DFT results

CuHg2GaTe3S (Cm) (+1.2% equibiaxial strain in (001)) was studied in HSE06, where its computed band gap equals 0.7 eV.

Cd3Hg2Se5 (R3m) (under biaxial strain of +1% in the (10-10) plane, other dimensions fixed) was studied in CAM-B3LYP+SOC, where its computed band gap equals 2.7 eV.

Within N12, In2S3 (R-3c) (at 4 GPa) is found to have a computed band gap of 1.1 eV. Experiment gives In2S3 (β, I41/amd) at ambient pressure a band gap of 2.1 eV (indirect).

Within r²SCAN, ScGaO2Se (P4mm) is found to have a computed band gap of 1.6 eV.

ZnB2O4 (Cccm) was studied in PBEsol+D3(BJ), where its computed band gap equals 3.6 eV.

Au2InSn3 (P-4m2) was studied in LDA, where its computed band gap equals 0.0 eV.

SnPtS2Se2 (C2/m) (uniaxially strained by +1.6% along [001], zero transverse strain) was studied in PBE0, where its computed band gap equals 1.7 eV.

Ti5HfN6 (P-3m1) was studied in HISS, where its computed band gap equals 0.0 eV.

InAl3N4 (Pm) (+1% equibiaxial strain in (010)) was studied in HSE06, where its computed band gap equals 3.2 eV.

Within r²SCAN, In2AlGaAs2Sb2 (Pm) (-1.5% equibiaxial strain in (001)) is found to have a computed band gap of 0.2 eV.

Within HSE06, Ni3Ga2Al (P-3m1) is found to have a computed band gap of 0.0 eV.

Within r2SCAN-L, Ti2Sn (P63/mmc) (+3% biaxial strain in the (0001) plane, other dimensions held) is found to have a computed band gap of 0.0 eV.

Within PBEsol, AuSbO2 (P21/m) is found to have a computed band gap of 1.2 eV.

Within HSE06, Cd4HgTe5 (I-4) is found to have a computed band gap of 1.2 eV. Experiment gives Cd4HgTe5 (alloy, F-43m) a band gap of 1.05 eV (300 K, optical transmission).

Within HSE06, TaPd2 (Cmcm) (+1.6% biaxial strain in the (001) plane) (remark: doubtful) is found to have a computed band gap of 0.0 eV.

Within HSE06, YRh3B2 (P6/mmm) is found to have a computed band gap of 0.0 eV.

Within LDA (VWN), MgCaO2 (Pmmn) is found to have a computed band gap of 4.2 eV.

Within OFR2, Mg2Cd3S3Se2 (R3m) (+1.5% equibiaxial strain in (0001)) is found to have a computed band gap of 1.2 eV.

Within r²SCAN, CdHgZn3Se5 (Imm2) is found to have a computed band gap of 0.9 eV.

TiRh2 (P63/mmc) was studied in HSE06, where its computed band gap equals 0.0 eV.

wurtzite ZnO (P63mc) (under biaxial strain of +2.4% in the (10-10) plane, other dimensions fixed) was studied in HSE06, where its computed band gap equals 2.4 eV. In the lab, unstrained ZnO (wurtzite, P63mc) shows a band gap of 3.2 eV.

CsRhS2 (R-3m) was studied in r2SCANh, where its computed band gap equals 2.0 eV.

Within LAK, Sc2InN (P63/mmc) (cell parameters taken from Y2InN) is found to have a computed band gap of 0.0 eV.

Within rev-vdW-DF2, Ga3AlP2Sb2 (R3m) (cell parameters taken from Ga3AlP2As2) is found to have a computed band gap of 0.0 eV.